Simulation summary

Crystal & Symmetry & Case & Theory & Result & expt. \\
\hline
CaOsO$_{3}$ & Pnma & - & r2SCAN meta-GGA & mean atomic volume 11 Å³/atom & - \\
Na$_{2}$(OH)$_{2}$·3H$_{2}$O & Cm & - & r²SCAN+rVV10 & ρ 1.78 g cm⁻³; cohesive energy 3.57 eV atom⁻¹ & - \\
TmPtSn & P-62m & - & r2SCAN meta-GGA & mean atomic volume 21 Å³/atom & - \\
manganese diantimonide & I2$_{1}$2$_{1}$2$_{1}$ & - & HSE06 hybrid DFT & calculated lowest direct bandgap 0.84 eV & - \\
K$_{3}$Ni$_{2}$Cl$_{2}$F$_{5}$ & I4/mmm & - & r²SCAN+U & calculated lowest direct bandgap 4.37 eV & - \\
CoFe$_{2}$RuO$_{6}$ & R3 & - & r²SCAN+U & calculated lowest direct bandgap 0.53 eV & - \\
magnesium chloride fluoride & P4/nmm & - & HSE06 hybrid DFT & calculated E$_{gap}$ 6.1 eV & - \\
NpSi2 & I41/amd & - & GGA-PBEsol & formation enthalpy -0.2 eV atom⁻¹ & - \\
MoCrCo2B6 & Amm2 & no spin & GGA-PBE & mean atomic volume 8 Å³/atom & - \\
NaLiTiO$_{3}$ & C2/c & - & HSE06 hybrid DFT & mean atomic volume 10 Å³/atom & - \\
LaCo$_{2}$Al$_{3}$ & P6/mmm & - & r2SCAN meta-GGA & largest site-resolved magnetic moment 1.22 Bohr magnetons; volume magnetization μ$_{0M}$ 0.00 T; absolute spin polarisation at the Fermi level 0.0 %; energetic preference for ferromagnetism over the lowest-lying alternative ordering -3.2 meV per magnetic atom & - \\
NaAs4O6Br & P6mm & - & rev-vdW-DF2 & formation enthalpy -1.2 eV atom⁻¹ & - \\
InRe3Se4Br2 & P-1 & - & r²SCAN+rVV10 & magnetic moment 0.0 μB per atom & - \\
CaCdO$_{2}$ & R-3m & - & r²SCANh & calculated E$_{gap}$ 3.3 eV & Cd0.5Ca0.5O (alloy, Fm-3m): optical gap 2.83 eV \\
BaNbO$_{2}$F$_{3}$ & P4/nmm & - & r²SCAN+rVV10 & ρ 5.51 g cm⁻³; formation energy with respect to competing phases 41 meV/atom; cohesive energy 6.05 eV atom⁻¹ & - \\
iron(II) oxide & C2/c & - & a study of an altermagnet's splitting in HSE06 (with r²SCAN+U's k-mesh correction) & mean altermagnetic spin-splitting energy calculated with the HSE06 hybrid functional 0.035 eV & - \\
ReMnAl$_{4}$ & P6$_{4}$22 & - & r2SCAN meta-GGA & formation enthalpy -0.3 eV atom⁻¹ & - \\
Na$_{4}$Cu$_{2}$S$_{3}$ & Cm & - & HSE06 hybrid DFT & calculated E$_{gap}$ 2.8 eV & - \\
Pd$_{3}$Pb$_{2}$S$_{2}$ & Pmma & - & GGA-PBE & ρ 8.69 g cm⁻³; formation energy with respect to competing phases 22 meV/atom; cohesive energy 3.72 eV atom⁻¹; DOS at the Fermi level 0.23 per eV per atom & Pd3Pb2S2 (laflammeite, monoclinic): density 9.41 g/cm³ (natural mineral, calculated from X-ray cell) \\
Co$_{3}$Zn$_{5}$Ga$_{4}$ & P4/mmm & - & r2SCAN meta-GGA & formation enthalpy 0.0 eV atom⁻¹ & - \\
Gd$_{4}$O$_{3}$N$_{2}$ & Cm & - & GGA-PBE & ρ 7.86 g cm⁻³; formation energy with respect to competing phases 68 meV/atom; cohesive energy 6.40 eV atom⁻¹ & - \\
Ac$_{2}$ThO$_{4}$I$_{2}$ & I4/mmm & - & r²SCAN+rVV10 & mean atomic volume 23 Å³/atom & - \\
Ba$_{2}$InO$_{3}$Cl & P4/nmm & - & r2SCAN meta-GGA & ρ 5.80 g cm⁻³; cohesive energy 4.91 eV atom⁻¹ & - \\
Cs$_{2}$Co$_{2}$O$_{5}$ & P6$_{3}$ & transition: Curie & r²SCAN+U fit to orders, Monte Carlo & Curie point from a fit to magnetic orderings 685 K & - \\